Computed values

Bi$_3$S$_2$Se (P$\bar{3}$m1) was studied in rev-vdW-DF2, where its volume equals 28 Å³ per atom.

Within diffusion Monte Carlo on cohesion (with LDA's fixed nodes, against r2SCAN), Al$_7$N$_8$Sc (Cm) is found to have a DMC correction to the cohesive energy of 0.03 eV per atom.

Within r2SCAN+DMFT at 600 K, NaO$_4$Rh$_2$ (Fd$\bar{3}$m) (double counting: following, bands: r2scan, kelvin: 600) is found to have a percentage of magnetic-ion-derived states at the poorer edge of the DMFT gap E$_g$, reported as 0 if E$_g$ is zero or set by a wide band of 0.00 %.

Within DFT-r2SCAN, Ti6Ga2P (P-62m) is found to have a bulk modulus of 139 GPa.

Within r2SCAN+rVV10, a (010)-oriented surface of BBaNaS$_3$ (C2/m) is found to have a surface energy per unit area of 0.5 J/m².

Within AFQMC on cohesion (with the RPA's size correction), CuGeNO (Pmc2$_1$) is found to have an AFQMC cohesive energy of 4.459 eV per atom and a proportion of the cohesion energy arising from correlation effects of 50 %.

orthorhombic SiP (Cmc21) was studied in HSE06, without spin-orbit coupling, where its theoretical absorber band gap in the cell equals 1.87 eV. Experiment gives SiP (Cmc21) a band gap of 1.71 eV.

Within DFT-r2SCAN, Ge$_3$Y$_2$ (Immm) is found to have a net magnetization of 0.0 Bohr magnetons per atom.

F$_6$MoPb (P$\bar{1}$) was studied in DFT-HSE06, where its theoretical minimum direct energy gap equals 2.30 eV.

Within DFT-r2SCAN, MgP$_2$Zn$_2$ (P$\bar{4}$m2) is found to have a formation energy per atom of -0.4 eV per atom.

Within DFT-r2SCAN, D03 Fe$_3$Ga is found to have a theoretical electronic band gap of 0.0 eV.

BiInTe$_2$ (R$\bar{3}$m) was studied in r2SCAN+rVV10, where its net magnetization equals 0.0 Bohr magnetons per atom.

Within DFT-r2SCAN, La$_3$Ni$_4$Si$_4$ (Immm) is found to have a modulus of elasticity in shear of 42 GPa and a modulus of elasticity of 113 GPa.

Within r2SCAN+U, BaCrF7 (P21/c) is found to have a formation energy per atom of -3.0 eV per atom.

Within DFT-r2SCAN, powellite (CaMoO$_4$) (no spin) is found to have a crystal density of 4.27 g/cc and an E$_{coh}$ of 5.93 eV per atom. In the lab, CaMoO4 (tetragonal, I41/a) shows a density of 4.35 g/cm³ (298 K).

O$_7$Ti$_4$ (P$\bar{1}$) was studied in DFT-HSE06, where its formation energy per atom equals -3.1 eV per atom. In the lab, it shows a formation enthalpy of -3404.5 kJ/mol, or -3.2078 eV/atom (single crystal, 298.15 K, 3rd law equilibria).

Within DFT-r2SCAN, a (103)-oriented surface of Al$_4$Fe$_5$Ga (P4/mmm) is found to have a surface energy per unit area of 1.7 J/m².

Within DFT-r2SCAN, ZnHfO3 (R-3c) is found to have a crystal density of 8.21 g/cc, a formation energy ΔE$_{cp}$ relative to the most competing phases of 79 meV atom⁻¹ and an E$_{coh}$ of 6.13 eV per atom.

N$_4$O$_2$Ti$_9$ (P$\bar{3}$c1) was studied in DFT-r2SCAN, where its formation energy per atom equals -1.8 eV per atom.

Ga$_2$O$_6$Sr$_3$ (P2$_1$/c) was studied in r2SCAN0, where its net magnetization equals 0.0 Bohr magnetons per atom.

Within PBEsol+DMFT at 600 K, Mn$_7$O$_{12}$Sr (Im$\bar{3}$) is found to have a percentage of magnetic-ion-derived states at the poorer edge of the DMFT gap E$_g$, reported as 0 if E$_g$ is zero or set by a wide band of 0.00 % and a DMFT lasting moment m averaged over the Mn sites of 3.76 μB.

Within DFT-r2SCAN, Mg3V2O8 (Cmce) is found to have a net magnetization of 0.0 Bohr magnetons per atom.

AlGaSb$_2$ (R3m) was studied in r2SCAN+rVV10, where its theoretical minimum direct energy gap equals 0.70 eV.

A (121)-oriented surface of perovskite GdO$_3$Sc was studied in DFT-r2SCAN, where its ionisation energy equals 6.3 eV.